Within HSE06@PBE, a (001)-oriented surface of scheelite-type strontium tungstate (film 8.9 angstroms in thickness) is found to have a theoretical lowest direct band-gap energy E_dir of 6.244 eV.
A (010)-oriented surface of zinc tungstate (ZnWO₄) [P2/c, No. 13] (film 17.5 angstroms in thickness) was studied in HSE06@PBE, where its theoretical lowest direct band-gap energy E_dir equals 4.799 eV.
A (100)-oriented surface of SrZnNF [P4/nmm, No. 129] (film 5.5 angstroms in thickness) was studied in DFT (r2SCAN), where its theoretical lowest direct band-gap energy E_dir equals 1.066 eV.
LiAgF4 [P21/c] was studied in HSE06@PBE, where its theoretical lowest direct band-gap energy E_dir equals 3.758 eV.
A (110)-oriented surface of zinc-blende indium arsenide (film 13.1 angstroms in thickness) was studied in DFT (LDA), where its theoretical lowest direct band-gap energy E_dir equals 0.398 eV. Experimentally, bulk InAs (F-43m) has a band gap of 0.41 eV (12 K, photoluminescence).
Within PBE0@PBE, the (010) surface of YNbO4 [P2/c] (10.8 Å film) is found to have a theoretical lowest direct band-gap energy E_dir of 6.096 eV. When bulk YNbO4 (C2/c) is measured, the band gap is 4.4 eV (transmittance).
A (010)-oriented surface of TaVO₅ [P2₁/m, No. 11] (film 9.3 angstroms in thickness) was studied in hybrid DFT (HSE06), where its theoretical lowest direct band-gap energy E_dir equals 2.627 eV.
A sheet of AlGa2N3 [Fmm2] (1 layer) was studied in PBEsol0, where its theoretical lowest direct band-gap energy E_dir equals 4.580 eV. Measurements on AlGa2N3 (alloy, P63mc) find a band gap of 4.09 eV (film, photoluminescence peak).
A (100)-oriented surface of Ga₆P₅As [C2, No. 5] (film 11.8 angstroms in thickness) was studied in DFT (PBE), where its theoretical lowest direct band-gap energy E_dir equals 1.117 eV.
Within PBE0@PBE, a (001)-oriented surface of trirutile magnesium tantalate (film 4.6 angstroms in thickness) is found to have a theoretical lowest direct band-gap energy E_dir of 4.376 eV. In experiments on MgTa2O6 (P42/mnm), the optical gap is 4.28 eV (at an unstated temperature, from the absorption edge in transmission, on a single crystal).
NbN [I41md] was studied in LAK, where its theoretical lowest direct band-gap energy E_dir equals 0.949 eV.
Te₅Se [P2, No. 3] was studied in HSE06@PBE, where its theoretical lowest direct band-gap energy E_dir equals 0.720 eV.